Computed values

ordered AlAs0.25P0.75 (space group P-43m) | PBE0 | calculated band gap: 2.67 eV
RhTe (space group P63/mmc) | DFT (PBEsol) | elastic Debye temperature: 253.5 K
ordered Hf0.5Zr0.25Ti0.25N (space group P4mm) | SevenNet-l3i5 (machine-learned potential) | volume: 11.4 Å³/atom
w-AlN, +3% uniaxial strain along [1-100] | WC | hole mass (harmonic mean over directions): 0.666 m_e
Y2TlAg (space group Fm-3m) | PET-OMAD-S (machine-learned potential) | shear modulus (Hill average): 26.25 GPa | Young's modulus (Hill average): 69.30 GPa | highest zone-centre vibration of the computed cell: 144.7 cm⁻¹ | energy of mixing from YTl and YAg in the Pm-3m structure: -18.95 meV/atom | Poisson's ratio (Hill average): 0.320 | longitudinal speed of sound in a polycrystal: 3.462 km/s
B1 PbSe | rSCAN | volume: 29.4 Å³/atom [measured: volume = 28.67 Å³/atom (298 K, diffraction)]
ordered Ga0.5Al0.5N (space group R3m) | PBE0@PBE | calculated smallest direct gap: 4.648 eV
2H-Ag, at 1.5 GPa | SCC-DFTB (tight binding) | density of states within about 0.2 eV of the Fermi level: 0.339 states/eV per atom | mean Fermi velocity: 11.51 10⁵ m/s
NaCl-type SrSe, at 6 GPa | GW (G0W0@PBE) | calculated smallest direct gap: 3.783 eV [measured: SrSe (Fm-3m) at ambient pressure: smallest direct gap = 4.47 eV (single crystal, optical spectra)]
AlIn3N4 (space group P-43m) | GFN1-xTB (tight binding) | volume: 16.0 Å³/atom
Br1 Cu1 (space group P6_3mc), on the lattice of CuCl | DFT (PBEsol) | calculated smallest direct gap: 0.835 eV [measured: unstrained Br1 Cu1 (cubic, F-43m): band gap = 2.94 eV (293 K)]
C4 Nb2 Ta1 V1 (space group I-4m2) | DFT (PBEsol) | volume: 10.5 Å³/atom
2H-CuAlO2 (space group P6_3/mmc) | DFT (PBEsol) | calculated band gap: 1.96 eV
zinc-blende CdS (space group F-43m) | DFT (PBEsol) | electron effective mass: 0.11 m_e [measured: CdS (wurtzite, P63mc): electron mass = 0.21 m_e (300 K)]
rock-salt NbC | RPBE | density of states within about 0.2 eV of the Fermi level: 0.377 states/eV per atom | mean Fermi velocity: 7.929 10⁵ m/s | Drude plasma energy (mean over directions): 7.382 eV | resistivity times mean free path, ρλ (mean over directions): 7.234 10⁻¹⁶ Ω m²
B1 HfC, at 8 GPa | r2SCAN meta-GGA | density of states within about 0.2 eV of the Fermi level: 0.121 states/eV per atom
TaNbP2 (space group P-6m2) | DFT (PBEsol) | calculated band gap: 0.00 eV
BaAlGe (space group P-6m2) | PBE+D3(BJ) | elastic constant C13: 20.94 GPa | elastic constant C33: 71.21 GPa | elastic constant C44: 36.21 GPa | Poisson's ratio (Hill average): 0.187 | longitudinal speed of sound in a polycrystal: 4.497 km/s | transverse speed of sound in a polycrystal: 2.792 km/s
Ir1 Mo1 Pt1 W1 (space group Pmm2) | PET-OMat-S (machine-learned potential) | volume: 15.2 Å³/atom
Cu1 Zn1 (space group Fd-3m) | r²SCAN+rVV10 | density of states within about 0.2 eV of the Fermi level: 0.237 states/eV per atom | mean Fermi velocity: 13.55 10⁵ m/s
hcp Ti | DFT (PBEsol) | elastic constant C13: 82.41 GPa | elastic constant C33: 200.3 GPa | elastic constant C44: 41.81 GPa | Poisson's ratio (Hill average): 0.333 | longitudinal speed of sound in a polycrystal: 6.120 km/s | transverse speed of sound in a polycrystal: 3.065 km/s [measured: C13 = 69 GPa (hcp), C33 = 181 GPa (hcp), C44 = 46.27 GPa (hcp, single crystal, 298 K), Poisson's ratio = 0.34 (>99% purity), longitudinal speed of sound = 6.1 km/s (isotropic), transverse speed of sound = 3125 m/s (298 K)]
O1 Zn1 (space group F-43m), -4.5% uniaxial strain along [111] | revPBE | volume: 12.5 Å³/atom [measured: unstrained O1 Zn1 (P63mc): volume = 11.90 Å³/atom (298 K, diffraction)]
Ag2 Si2 Sr1 (space group I4/mmm) | LAK | volume: 21.2 Å³/atom [measured: volume = 20.11 Å³/atom (diffraction)]
Cs1 La1 S2 (space group R-3m) | DFT-LDA | calculated smallest direct gap: 2.342 eV